Calculated properties

Compound	Space group	Case	expt.	Theory	Remark	Result
WCrO6	#11	-	-	rev-vdW-DF2	-	shortest O nearest-neighbour distance 1.585 Å; longest O bond length in the first coordination shell 2.086 Å
CsRbPtCl6	#216	under an applied pressure of 8 GPa	-	GGA-PBEsol	-	average volume per atom 21.7 Å3/atom
Ba3SrTa2O9	#194	(10-10) biaxial strain, ε = -2.4%	-	r²SCAN	doubtful	electron band mass 1.16 m_0
La5Fe6Co13	#166	-	-	GGA-PBE	-	largest single-site spin moment (m_max) 2.490 Bohr magnetons
SnSiGe2	R3m	-	-	revTPSS	-	density of states within about 0.2 eV of the Fermi energy 0.049 states/eV per atom
AgIn	#12	(001) biaxial strain, ε = -2.4%	-	r²SCAN	-	longest Ag bond length in the first coordination shell 3.479 Å; strain along the (001) plane normal 1.656 %
Co2NiSi6	C2/m	C2/m order	-	GGA-PBE	doubtful: it includes the strain energy of another functional's geometry	energy difference ΔE with respect to the Immm ordered configuration 1.048 meV/atom
EuGaAl3	#119	(001) biaxial strain, ε = +1%	-	SevenNet-l3i5 (machine-learned potential)	-	average volume per atom 21.7 Å3/atom
rock-salt NaF	#225	(111)-plane biaxial strain: +1.5%, cell clamped out of plane	unstrained NaF (Fm-3m): band gap = 11.5 eV	GGA-PBEsol	-	calculated energy band gap 6.04 eV
CSiO4	#4	-	-	LDA+U	-	calculated E_g (direct) 6.225 eV
ZrSi2Nb2N5	R3m	-	-	r2SCAN+rVV10	doubtful	density of states within about 0.2 eV of the Fermi energy 0.339 states/eV per atom
HfZr3O8	#115	(001) biaxial strain, ε = +0.8%	-	r²SCAN	-	calculated energy band gap 4.51 eV
WMoSe4	#164	under uniaxial strain of -0.5% in the [11-20] direction	Mo0.5W0.5Se2 (monolayer, P63/mmc): optical gap = 1.57 eV (monolayer, 300 K, photoluminescence)	DFT-LDA	-	calculated energy band gap 0.74 eV
MgLaYO4	I4mm	at 6 GPa	-	GW (G₀W₀@PBE)	-	calculated E_g (direct) 4.375 eV
SnGeO4	#65	-	-	WC	-	lowest Γ-point phonon frequency excluding acoustic modes (imaginary reported as negative) 52.11 1/cm
InGaN2	#156	(0001) biaxial strain, ε = +3%	-	GGA-PBEsol	-	strain along the (0001) plane normal -1.834 %
MoS2	-	2D slab, +2.4% in-plane biaxial strain	-	HSE06@PBE	-	calculated E_g (direct) 2.006 eV
HgZnS2	P3m1	-	-	PW91	-	electron band mass 0.07 m_0
BaTaO3	#221	-	-	r²SCAN	doubtful	density of states within about 0.2 eV of the Fermi energy 0.245 states/eV per atom
Sn5CdO6	P4mm	-	-	PBE+D3(BJ)	-	average volume per atom 17.6 Å3/atom
In3GaTeSe3	#156	-	-	PBE+D3(BJ)	-	unit-cell parameter a 4.029 Å; cell parameter along the c axis 33.46 Å; D_calc 5.499 g/cm^3; mean nearest-neighbour (NN) spacing 2.652 Å; shortest Te nearest-neighbour distance 2.791 Å; longest Te bond length in the first coordination shell 2.793 Å
ZnSnO2	#187	-	-	rev-vdW-DF2	-	average volume per atom 17.5 Å3/atom
paraelectric SbSI	Pnma	+2.4% uniaxial strain along [010], other dimensions held	-	SevenNet-l3i5+D3(BJ) (machine-learned potential)	-	strain energy per atom 2.790 meV/atom; uniaxial stress σ (positive in tension) 1.253 GPa
R8 Ge	R-3	+0.8% biaxial strain in the (0001) plane	-	MACE-MPA-0 (machine-learned potential)	-	strain energy per atom 0.849 meV/atom; mean in-plane stress σ_∥ (positive = tensile) 0.770 GPa